Calculations on TaZrC2 (P-6) with PET-MAD-S 1.6 (machine-learned potential) yield a cell volume per atom of 13.5 Å3/atom.

With DFT-PBEsol, we obtain for B19 WIr (Pmma) a density of electronic states g(E) within roughly 0.2 eV on either side of the Fermi level of 0.607 states/eV per atom and a mean carrier speed at the Fermi energy of 5.903 10⁵ m/s.

Calculations on K2AlO2F (P-3m1) with BEEF-vdW yield a formation energy of -2.40 eV per atom.

With DFT (LDA), we obtain for GaAl5P3As3 (Pmm2) (remark: doubtful: it includes the strain energy of another functional's geometry) a formation energy of -0.52 eV per atom.

With DFT-HSE06, we obtain for HfTaSi2O7 (C2) a density of electronic states g(E) within roughly 0.4 eV on either side of the Fermi level of 0.241 states/eV per atom.

Calculations on In2CuO4 (P4/ncc) with HISS (remark: not the ground state) yield a magnetization M of 0.14 Bohr magnetons per atom.

With MS-B86bl, we obtain for α-TeO2 (P41212) a cell volume per atom of 16.1 Å3/atom. Measurements on it find a volume of 14.70 Å³/atom (diffraction).

Calculations on Sc2CrN3 (I4/mmm) with r²SCAN+rVV10 (remark: not the ground state) yield a calculated bandgap energy of 0.00 eV.

Calculations on Ga2AlP2As (P3m1) with DFT-r2SCAN yield an average electron effective mass of 0.37 m₀.

With DFT-PBEsol, we obtain for CsLiPbF6 (P312) a bulk modulus B of 23 GPa.

With DFT-r2SCAN, we obtain for ordered Mg0.75Hg0.25Te (P-43m) a bulk modulus B of 38 GPa.

With DFT-PBEsol, we obtain for Cs4TlBr5 (I4) (remark: doubtful) an average electron effective mass of 0.71 m₀.